First-principles data

Task: estimate the PET-OMat-S+D3(BJ) (machine-learned potential) result for Al2 N5 Sc3 (space group Immm, #71).
Answer: ΔHf -1.77 eV atom⁻¹

Task: estimate the DFT (PBE) result for Sc2AlBiO6 (space group R3).
Answer: ΔHf -2.74 eV atom⁻¹

Q: What does DFT (r2SCAN) give for Al4 Ir2 Ni1 Ru1 (space group R-3m, #166) (remark: doubtful: it includes the strain energy of another functional's geometry)?
A: The ΔHf is -0.91 eV atom⁻¹.

Task: estimate the r2SCAN+rVV10 result for Si1 Sn7 (space group P-43m, #215) (remark: doubtful: it includes the strain energy of another functional's geometry).
Answer: ΔHf 0.06 eV atom⁻¹

Q: What does PBE+D3(BJ) give for Br2 Cl9 I1 Li12 (space group C2/m, #12)?
A: The ΔHf is -1.88 eV atom⁻¹.

Q: What does DFT (PBEsol) give for tellurium dioxide (TeO2) (space group P2_12_12_1, #19) (remark: doubtful)?
A: The ΔHf is -1.11 eV atom⁻¹.
Measurements on TeO2 (P43212) find a formation enthalpy of -322.7 kJ/mol (298.15 K).

Task: estimate the DFT (PBE) result for Ca2CrWO8 (space group I-4m2).
Answer: ΔHf -2.52 eV atom⁻¹

Task: estimate the PBE+D2 result for As1 In2 Sb1 (space group Pmn2_1, #31) (remark: doubtful: it includes the strain energy of another functional's geometry).
Answer: ΔHf 0.14 eV atom⁻¹

Q: What does MACE-MPA-0 (machine-learned potential) give for KIn2Ga (space group F-43m)?
A: The ΔHf is 0.02 eV atom⁻¹.

Task: estimate the DFT (r2SCAN) result for Hf4Zr2CN5 (space group Cm).
Answer: ΔHf -1.88 eV atom⁻¹

Q: What does PBE+D3(BJ) give for an atomically thin sheet of Sc1 Te10 V1 (space group Amm2, #38) (layer number N = 1)?
A: The ΔHf is -0.18 eV atom⁻¹.

Task: estimate the r2SCAN+D3(BJ) result for S4 Se2 Te4 W5 (space group Cm, #8).
Answer: ΔHf -0.52 eV atom⁻¹

Task: estimate the r2SCAN+D3(BJ) result for indium(III) antimonide (InSb) (space group Pmmn, #59) (remark: doubtful: it includes the strain energy of another functional's geometry).
Answer: ΔHf -0.04 eV atom⁻¹
In the lab, InSb (cubic, F-43m) shows a formation enthalpy of -30.5 kJ/mol, or -0.158 eV/atom (298 K).

Task: estimate the PW91 result for ScAlCl6 (space group R-3) (remark: doubtful: it includes the strain energy of another functional's geometry).
Answer: ΔHf -1.80 eV atom⁻¹

Q: What does DFT (PBEsol) give for Cl6 Cs2 Sc1 Tl1 (space group Fm-3m, #225)?
A: The ΔHf is -1.95 eV atom⁻¹.

Q: What does SevenNet-l3i5 (machine-learned potential) give for Ge1 Sb2 Sn1 Te5 (space group Cm, #8)?
A: The ΔHf is -0.12 eV atom⁻¹.

Q: What does DFT (PBE) give for As1 P1 Ta2 (space group Pc, #7)?
A: The ΔHf is -0.73 eV atom⁻¹.

Task: estimate the DFT (PBEsol) result for orthorhombic barium germanate.
Answer: ΔHf -2.33 eV atom⁻¹

Q: What does DFT (PBEsol) give for Al4 As2 Ga1 P3 (space group R3m, #160)?
A: The ΔHf is -0.49 eV atom⁻¹.

Task: estimate the PBE+D3(BJ) result for an atomically thin sheet of Bi1 Cl4 Li1 (space group C2/m, #12) (layer number N = 1).
Answer: ΔHf -1.31 eV atom⁻¹

Task: estimate the DFT (LDA) result for a sheet of alpha-SnO (space group P4/nmm) (1 layer).
Answer: ΔHf -1.38 eV atom⁻¹

Task: estimate the optB88-vdW result for an atomically thin sheet of Mo2 S5 Se1 Ta1 (space group Cm, #8) (layer number N = 1) (remark: doubtful: it includes the strain energy of another functional's geometry).
Answer: ΔHf -0.97 eV atom⁻¹

Task: estimate the revPBE result for Hf2NbN3 (space group Immm) (remark: doubtful: it includes the strain energy of another functional's geometry).
Answer: ΔHf -1.50 eV atom⁻¹

Task: estimate the PET-OMAD-S (machine-learned potential) result for InGaAsSb (space group Pmm2).
Answer: ΔHf -0.14 eV atom⁻¹